Calculated properties

Cd2Bi2Te5 [P-3m1] (+0.75% uniaxial strain along [1-100]) was studied in rev-vdW-DF2, where its cell length a equals 4.547 Å, its unit cell dimension c equals 17.11 Å, its crystal density equals 6.984 g/cm3, its mean nearest-neighbour distance equals 2.984 Å, its shortest bond length from Cd to its first coordination sphere equals 2.775 Å and its maximum distance from Cd to its first-shell neighbors equals 2.776 Å.
Within DFT-PBEsol, Al2NiRu [P4/mmm] is found to have a cell length a of 2.973 Å, a unit cell dimension c of 5.671 Å, a crystal density of 7.080 g/cm3, a mean nearest-neighbour distance of 2.535 Å, a shortest bond length from Ru to its first coordination sphere of 2.537 Å and a maximum distance from Ru to its first-shell neighbors of 2.973 Å.
Within DFT-PBEsol, TiScC2 [R-3m] (uniaxial strain ε = -1% along [0001]) is found to have a cell length a of 3.146 Å, a unit cell dimension c of 15.41 Å, a crystal density of 4.407 g/cm3, a mean nearest-neighbour distance of 2.196 Å, a shortest bond length from Ti to its first coordination sphere of 2.167 Å and a maximum distance from Ti to its first-shell neighbors of 2.167 Å.
AgNiCu2Al4 [Pmmm] (+1.5% biaxial strain in the (001) plane) was studied in DFT-PBE, where its cell length a equals 3.043 Å, its cell length b equals 5.943 Å, its unit cell dimension c equals 6.172 Å, its crystal density equals 5.974 g/cm3, its mean nearest-neighbour distance equals 2.590 Å and its shortest bond length from Ag to its first coordination sphere equals 2.707 Å.
Within DFT-PBEsol, AlGa2InSb4 [R3m] is found to have a cell length a of 4.406 Å, a unit cell dimension c of 43.19 Å, a crystal density of 5.272 g/cm3, a mean nearest-neighbour distance of 2.672 Å, a shortest bond length from Ga to its first coordination sphere of 2.650 Å and a maximum distance from Ga to its first-shell neighbors of 2.680 Å.
MoAsI [R3m] was studied in PBE+D3(BJ), where its cell length a equals 3.404 Å, its unit cell dimension c equals 19.05 Å, its crystal density equals 7.758 g/cm3, its mean nearest-neighbour distance equals 2.621 Å, its shortest bond length from As to its first coordination sphere equals 2.552 Å and its maximum distance from As to its first-shell neighbors equals 2.552 Å.
Within DFT-PBEsol, TiPt4Si3 [Pm] (-0.8% isotropic strain within the (010) plane) is found to have a cell length a of 5.701 Å, a cell length b of 3.721 Å, a unit cell dimension c of 5.796 Å, a crystal density of 12.35 g/cm3, a mean nearest-neighbour distance of 2.414 Å and a shortest bond length from Pt to its first coordination sphere of 2.360 Å.
Within DFT-PBE, platinum dibismuthide [P31m] (-3% isotropic strain within the (0001) plane) is found to have a cell length a of 6.477 Å, a unit cell dimension c of 6.570 Å, a crystal density of 12.80 g/cm3, a mean nearest-neighbour distance of 2.820 Å, a shortest bond length from Pt to its first coordination sphere of 2.794 Å and a maximum distance from Pt to its first-shell neighbors of 2.917 Å. As measured, unstrained PtBi2 (pyrite, Pa-3) has a density of 13.526 g/cm³ (298 K). As measured, unstrained PtBi2 (trigonal layered, P31m) has a = 6.571, c = 6.159 Å (single crystal).
Within DFT-PBE, ZnNiBa [Pnma] is found to have a cell length a of 7.416 Å, a cell length b of 4.223 Å and a unit cell dimension c of 9.331 Å.
NaMoS3 [Pm-3m] (at 6 GPa) was studied in DFT (LDA), where its cell length a equals 4.575 Å, its crystal density equals 3.731 g/cm3, its mean nearest-neighbour distance equals 2.477 Å, its shortest bond length from S to its first coordination sphere equals 2.287 Å, its maximum distance from S to its first-shell neighbors equals 2.287 Å and its dilatation ΔV/V equals -5.342 %.
Within DFT-PBE, cubic vacancy-ordered double perovskite rubidium hexaiodostannate(IV) is found to have a cell length a of 11.87 Å, a crystal density of 4.172 g/cm3 and a mean nearest-neighbour distance of 3.192 Å. As measured, Rb2SnI6 (Fm-3m) has a = 11.6 Å (K2PtCl6 type).
Within DFT-PBEsol, rutile TiO2 [P42/mnm] is found to have a cell length a of 4.594 Å, a unit cell dimension c of 2.943 Å, a crystal density of 4.270 g/cm3, a mean nearest-neighbour distance of 1.944 Å, a shortest bond length from O to its first coordination sphere of 1.944 Å and a maximum distance from O to its first-shell neighbors of 1.977 Å. Experiment gives TiO2 (P42/mnm) a = 4.594, c = 2.959 Å (rutile) and a density of 4.25 g/cm³ (rutile, from X-ray cell).
Within DFT-PBE, TiB [Pnma] is found to have a cell length a of 6.115 Å, a cell length b of 3.053 Å, a unit cell dimension c of 4.567 Å, a crystal density of 4.572 g/cm3, a mean nearest-neighbour distance of 2.083 Å and a shortest bond length from B to its first coordination sphere of 1.811 Å. In the lab, it shows a = 6.12, b = 3.06, c = 4.56 Å (diffraction, on the paper's own axes) and a density of 4.56 g/cm³.
Within DFT-PBE, CsY2CAs [P4mm] (+1% biaxial strain in the (001) plane) is found to have a cell length a of 4.844 Å, a unit cell dimension c of 7.578 Å, a crystal density of 3.713 g/cm3, a mean nearest-neighbour distance of 2.754 Å, a shortest bond length from Cs to its first coordination sphere of 3.444 Å and a maximum distance from Cs to its first-shell neighbors of 3.444 Å.
Within DFT-PBEsol, NbTaNa2O6 [P4/mmm] (-4.5% isotropic strain within the (001) plane) is found to have a cell length a of 3.767 Å, a unit cell dimension c of 8.016 Å, a crystal density of 6.071 g/cm3, a mean nearest-neighbour distance of 2.062 Å, a shortest bond length from Na to its first coordination sphere of 2.663 Å and a maximum distance from Na to its first-shell neighbors of 2.762 Å.
Zn2GeSiN4 [Pc] (+1% biaxial strain in the (100) plane) was studied in DFT-PBE, where its cell length a equals 5.135 Å, its cell length b equals 6.468 Å, its unit cell dimension c equals 5.441 Å, its crystal density equals 5.283 g/cm3, its mean nearest-neighbour distance equals 1.867 Å and its shortest bond length from Zn to its first coordination sphere equals 2.047 Å.
Within DFT-PBE, sodium ferrate(VI) [Cmcm] is found to have a cell length a of 5.903 Å, a cell length b of 9.348 Å, a unit cell dimension c of 7.211 Å, a crystal density of 2.768 g/cm3, a mean nearest-neighbour distance of 1.859 Å and a shortest bond length from Fe to its first coordination sphere of 1.644 Å. When it is measured, a = 5.675, b = 9.349, c = 7.16 Å (powder, diffraction cell quoted from ICSD 50478, on the paper's own axes).
Within DFT-PBE, WTa4C5 [I4/m] (uniaxial strain ε = +3% along [001]) is found to have a cell length a of 7.007 Å, a unit cell dimension c of 4.586 Å, a crystal density of 14.27 g/cm3, a mean nearest-neighbour distance of 2.203 Å, a shortest bond length from Ta to its first coordination sphere of 2.199 Å and a maximum distance from Ta to its first-shell neighbors of 2.293 Å.
4H-zinc(II) sulfide was studied in DFT-PBE, where its cell length a equals 3.848 Å, its unit cell dimension c equals 12.60 Å, its crystal density equals 4.006 g/cm3, its mean nearest-neighbour distance equals 2.358 Å, its shortest bond length from Zn to its first coordination sphere equals 2.357 Å and its maximum distance from Zn to its first-shell neighbors equals 2.362 Å. When ZnS (P63mc) is measured, a = 3.82, c = 12.48 Å (4H). When ZnS (phase not stated) is measured, the density is 4 g/cm³ (powder, typical pigment grade).
Within DFT-PBE, NiIrGe2 [Pmn2_1] (+1% isotropic strain within the (001) plane) is found to have a cell length a of 3.665 Å, a cell length b of 5.443 Å, a unit cell dimension c of 6.077 Å, a crystal density of 10.85 g/cm3, a mean nearest-neighbour distance of 2.434 Å and a shortest bond length from Ir to its first coordination sphere of 2.436 Å.
Within DFT (LDA), lanthanum scandium oxide [P3m1] is found to have a cell length a of 3.656 Å, a unit cell dimension c of 5.685 Å, a crystal density of 5.850 g/cm3 and a mean nearest-neighbour distance of 2.165 Å. Measurements on LaScO3 (perovskite, Pnma) find a density of 5.786 g/cm³ (from unit-cell volume).
Within DFT-PBE, cubic perovskite lead zirconium oxide is found to have a cell length a of 4.187 Å, a crystal density of 7.835 g/cm3, a mean nearest-neighbour distance of 2.267 Å, a shortest bond length from Pb to its first coordination sphere of 2.961 Å and a maximum distance from Pb to its first-shell neighbors of 2.961 Å. In experiments on it, a = 4.16 Å (cubic perovskite, paraelectric, 523 K) and the density is 7.9826 g/cm³ (cubic perovskite, 520 K, X-ray density from lattice constant).
Within DFT-PBE, VNb2TaC4 [R3m] (+1.5% uniaxial strain along [0001]) is found to have a cell length a of 3.113 Å, a unit cell dimension c of 30.84 Å, a crystal density of 8.964 g/cm3, a mean nearest-neighbour distance of 2.197 Å, a shortest bond length from V to its first coordination sphere of 2.139 Å and a maximum distance from V to its first-shell neighbors of 2.159 Å.
CoRh3Ho14Mg6 [Cm] was studied in DFT-PBE, where its cell length a equals 16.55 Å, its cell length b equals 9.601 Å, its unit cell dimension c equals 9.555 Å and its β (conventional cell) equals 125.2 deg.